Calculated properties

Task: estimate the B3LYP result for Ga32O47Te (space group #5).
Answer: magnetization M 0.00 μ_B/atom

Task: estimate the PET-MAD, on structures that it relaxed and DFT didn't result for NiZn3(112) surface (space group #139) (remark: on (112), next to Ni and Zn).
Answer: E_ads(dissociated H2, adjacent fragments, MLIP//MLIP) -0.64 eV

Task: estimate the r2SCAN+rVV10 result for Bi3Ca5O (space group #140).
Answer: magnetization M 0.00 μ_B/atom

Task: estimate the DFT (r2SCAN) result for Ga5Ti6V (space group #10).
Answer: E_f -0.46 eV/atom

Q: What does DFT (r2SCAN) give for AgO4Pd3 (space group #223)?
A: The ρ is 8.63 g/cm3, the energy relative to competing phases is 45 meV per atom, the energy of cohesion is 3.77 eV/atom and the density of states at the Fermi level is 0.66 per eV per atom.

Task: estimate the DFT (r2SCAN) result for CTa3 (space group #166).
Answer: compression modulus 243 GPa

Q: What does DFT (r2SCAN) give for Gd8Ga7BO24 (space group P-1)?
A: The rigidity modulus is 76 GPa and the Young modulus is 194 GPa.

Q: What does DFT (r2SCAN) give for a N(i) center in B2Ni6Si (space group #71)?
A: The N binding energy (one added atom) is -2.09 eV, the relaxation volume of one N interstitial is 7.9 Å3 and the change in the cell's net magnetic moment due to a single nitrogen interstitial is 0.00 μ_B.

Q: What does DFT (r2SCAN) give for Fe4MnSi3 (space group #38) (remark: the magnetic order is undecided)?
A: The maximum local magnetic moment is 3.17 μ_B, the saturation magnetic polarisation J_s is 1.32 T, the spin polarization ratio at the Fermi energy (absolute value) is 54 % and the energy gain of the FM state over the most stable alternative spin configuration is 1 meV per magnetic atom.
Experiment gives Fe4MnSi3 (alloy, P63/mcm) a saturation moment per atom of 0.9523 μB (20 K, vibrating-sample magnetometry).

Task: estimate the r2SCAN+U result for B2Ni5O10Zr (space group #62).
Answer: computed energy gap 3.38 eV

Task: estimate the vdW-DF-cx result for BiGeTe3 (space group #162).
Answer: ρ 6.72 g/cm3 and energy relative to competing phases 19 meV per atom

Task: estimate the DFT (r2SCAN) result for the (10-1) surface of YSc3O6 (space group P21/m).
Answer: surface energy per unit area 1.49 J/m²